Simulation summary

Pd3PtS8 in P-3m1 | DFT (LDA) (remark: doubtful: it includes the strain energy of another functional's geometry) | ΔH$_{f}$: -0.4 eV per atom
AlBCu$_{2}$S$_{4}$ in I$\bar{4}$, +1.6% (001) biaxial strain | HISS | calculated E$_{gap}$: 3.4 eV
Hg$_{2}$MgPbS$_{4}$ in Cm | DFT-PBEsol | calculated E$_{gap}$: 0.2 eV
Mo$_{5}$W$_{3}$ in C2, constrained to the Ta$_{3}$Mo$_{5}$ lattice | DFT (r2SCAN) | average nearest-neighbor distance ⟨d$_{NN}$⟩: 2.760 Å | ⟨d$_{NN}$⟩ (W site, 14-fold coordination): 2.956 Å
AgCa$_{8}$Cd$_{3}$ in P422 | PET-MAD-S 1.6 (machine-learned potential) | polycrystalline shear modulus in the Voigt-Reuss-Hill approximation: 12.55 GPa | Young's modulus E in the Hill approximation: 32.42 GPa | elastic stiffness c11: 41.44 GPa | elastic stiffness c12: 20.93 GPa | elastic stiffness c13: 17.36 GPa | elastic stiffness c33: 39.89 GPa
K$_{4}$S$_{3}$Se in P3m1 | DFT (r2SCAN) | ΔH$_{f}$: -1.1 eV per atom
NaYS2 in R-3m | evGW0@r2SCAN | calculated E$_{gap}$: 4.1 eV; vs measured: NaYS2 (R-3m): band gap 4.01 eV (doped, band edge in photoluminescence excitation)
Mg$_{3}$O$_{5}$Zn$_{2}$ in R$\bar{3}$m, -0.8% (0001) biaxial strain | GAM | strain energy per atom: 1.674 meV per atom | mean in-plane normal stress in the tension-positive convention: -2.813 GPa